First-principles data

1. Rb2Cu2TiS4 (rubidium copper titanium sulfide) (P42/mcm, no. 132), on the r2SCAN structure: DFT-HSE06 theoretical E_gap 2.64 eV; vs experiment: band gap 2.19 eV (optical absorption)
2. TbPO4 (I41/amd, no. 141): DFT-HSE06 (remark: 4f levels left out) theoretical E_gap 7.87 eV
3. KBaB5O9 (P21/c, no. 14), on the r2SCAN structure: r2SCANh theoretical E_gap 6.49 eV
4. NaInTe2 (I4/mcm): DFT-HSE06 theoretical E_gap 1.40 eV
5. cubic Sc2O3, on the r2SCAN structure: DFT-HSE06 theoretical E_gap 5.72 eV; vs experiment: band gap 6.0 eV (cubic)
6. Fe2B2O5 (P-1, no. 2), on the r2SCAN+U structure: G0W0@r2SCAN+U with spin-orbit coupling theoretical E_gap 3.99 eV; vs experiment: band gap 3.6 eV (absorption edge from diffuse reflectance)
7. defect chalcopyrite ZnGa2Se4: DFT-HSE06 theoretical E_gap 2.49 eV; vs experiment: band gap 2.2 eV (defect chalcopyrite, 298 K, approximate)
8. Cs4Ge(P2Se6)2 (Pca21, no. 29), on the r2SCAN+rVV10 structure: G0W0@HSE06 theoretical E_gap 2.93 eV; vs experiment: Cs4Ge(P2Se6)2 (orthorhombic): band gap 2.0 eV